PBE run on HfMo2Se6 (P-3m1) (remark: doubtful: it includes the strain energy of another functional's geometry) finished: E_form = -0.7 eV per atom
PBEsol run on Ta2Si2CGe3 (Cmm2), at 12 GPa finished: near-Fermi-level density of states (DOS, window half-width ≈ 0.4 eV) = 0.386 states/eV per atom
TPSS run on VN (P63mc) finished: volume = 11 Å³ per atom; vs experimental value: VN (Fm-3m): volume = 8.82 Å³/atom (293 K, diffraction)
PBE run on SnSi4C5 (I-4m2) finished: min. optical phonon freq. at Γ (imag. as negative) = 139.0 cm-1
PBE run on RuNiAl2 (P4/mmm), +1.5% biaxial strain in the (001) plane finished: volume = 13 Å³ per atom
HSE06@PBE run on Al4PAs2Sb (Pmm2), +0.5% uniaxial strain along [001] finished: calculated minimum direct band gap = 1.625 eV
PBE+U run on Ba4Co2O7 (Cmce) finished: maximum spin magnetic moment on a single atom = 2.880 μ_B
r²SCAN+D3(BJ) run on AgAs3 (Pm-3m) (remark: doubtful: the k-mesh, or the interpolation on it, may be too coarse) finished: near-Fermi-level density of states (DOS, window half-width ≈ 0.2 eV) = 0.573 states/eV per atom, average electron speed at the Fermi level = 7.100 10⁵ m/s
PBEsol run on NaBr (Fm-3m), on the lattice of AgBr finished: calculated bandgap = 4.5 eV; vs experimental value: unstrained NaBr (NaCl structure, Fm-3m): band gap = 7.5 eV (approximate value)
RPBE run on Ag3CdNiSe4 (P-43m), spins alternating (110) planes finished: volume = 26 Å³ per atom
optB88-vdW run on CdTeMoO6 (P-421m), -1% biaxial strain in the (001) plane finished: calculated minimum direct band gap = 3.183 eV; vs experimental value: unstrained CdTeMoO6 (tetragonal, P-421m): band gap = 3.59 eV
PBEsol run on SrAl2HfO6 (Imm2) finished: D_calc = 6.726 g/cc, average nearest-neighbor distance = 1.954 Å, lattice parameter a = 5.311 Å, length of lattice vector b = 7.422 Å, c-axis length = 5.212 Å, avg. NN distance at the Sr site (12 neighbors) = 2.667 Å